* alpha-Al2O3 (R-3c): DFT-PBEsol calculated widest gap near the Fermi level 6.035 eV, calculated gap between filled and empty levels 6.035 eV; vs experiment: band gap 8.8 eV
* chalcopyrite cadmium tin diarsenide (I4̄2d, no. 122): r²SCAN0 (remark: doubtful) calculated widest gap near the Fermi level 1.021 eV, calculated gap between filled and empty levels 1.021 eV; vs experiment: band gap 0.26 eV (chalcopyrite, 0 K)